Crystal; Symmetry; Case; Method; Remark; Result; lab value
Cr3S4-type triiron tetraselenide; -; spins alternating (010) planes; DFT (PBE); -; "average DOS within approximately ±0.4 eV of the Fermi level 1.060 states/eV per atom; maximum site-projected spin moment 1.782 μB; relative energy vs. the run started from ferromagnetic order 42.61 meV per Fe atom"; Fe3Se4 (monoclinic Cr3S4 type, C2/m): ordered moment 2.89 μB (powder, for Fe, 4.2 K, neutron diffraction)
intermetallic MnFe₂Pt₃Ni₆; Pmm2; +3% shear strain between [001] and [100]; DFT (PBEsol); -; "average DOS within approximately ±0.4 eV of the Fermi level 0.857 states/eV per atom; electron spin polarization in an energy window around E_F -30.01 %; maximum site-projected spin moment 3.349 μB; strain energy 4.725 meV per atom; shear stress σ_s 4.174 GPa"; -
AlB5N4Sb2; P3m1; -; DFT-LDA; -; average DOS within approximately ±0.4 eV of the Fermi level 0.369 states/eV per atom; -
intermetallic NaYIr₅Ag₅; Cmm2; at 6 GPa; DFT (PBEsol); -; average DOS within approximately ±0.4 eV of the Fermi level 0.619 states/eV per atom; -
magnesium copper oxide MgCuO₂; P4mm; on the lattice of MgSnO2; rev-vdW-DF2; doubtful; average DOS within approximately ±0.4 eV of the Fermi level 0.335 states/eV per atom; -
indium; R3̄m; -; DFT-LDA; doubtful; average DOS within approximately ±0.4 eV of the Fermi level 0.413 states/eV per atom; -
TiMo3Se4Te4; P3m1; -2% biaxial strain in the (0001) plane; SCAN; -; average DOS within approximately ±0.4 eV of the Fermi level 0.307 states/eV per atom; -
tantalum platinum silicide TaPt₂Si₃; Pmc2₁; on the lattice of VPt2Si3; DFT-LDA; -; average DOS within approximately ±0.4 eV of the Fermi level 0.262 states/eV per atom; -
intermetallic TiWSn₄; Fdd2; +4.5% biaxial strain in the (001) plane, other dimensions held; DFT (PBEsol); -; "average DOS within approximately ±0.4 eV of the Fermi level 0.638 states/eV per atom; strain energy 60.33 meV per atom; ⟨σ_∥⟩ (tension positive) 9.324 GPa"; -
ordered PdTe₀.₅Se₁.₅; Pc; -; rev-vdW-DF2; -; average DOS within approximately ±0.4 eV of the Fermi level 0.581 states/eV per atom; -
orthorhombic TiNiSi; Pnma; -1.5% biaxial strain in the (010) plane, other dimensions held; DFT (PBEsol); -; "average DOS within approximately ±0.4 eV of the Fermi level 0.518 states/eV per atom; strain energy 8.462 meV per atom; ⟨σ_∥⟩ (tension positive) -6.942 GPa"; -
tantalum molybdenum nitride TaMo₃N₂; C2/m; -; DFT (PBE); -; average DOS within approximately ±0.4 eV of the Fermi level 0.531 states/eV per atom; -
Pb₄FeRuTa₂O₁₂; I4/mmm; -3% uniaxial strain along [100], other dimensions held; DFT (PBEsol); -; "average DOS within approximately ±0.4 eV of the Fermi level 0.184 states/eV per atom; electron spin polarization in an energy window around E_F -50.11 %; maximum site-projected spin moment 3.425 μB; strain energy 11.19 meV per atom; uniaxial stress (tension positive) -9.637 GPa"; -
RhTe2; Pa-3; -; DFT (PBE); -; average DOS within approximately ±0.4 eV of the Fermi level 0.642 states/eV per atom; -
ordered Ni₂Ge₀.₂₅Si₀.₇₅; Pm; -2.4% uniaxial strain along [001]; DFT (PBE); -; "average DOS within approximately ±0.4 eV of the Fermi level 0.413 states/eV per atom; uniaxial stress (tension positive) -4.969 GPa"; -
antimony; R3̄m; started as P21/m; DFT-LDA; doubtful; average DOS within approximately ±0.4 eV of the Fermi level 0.426 states/eV per atom; -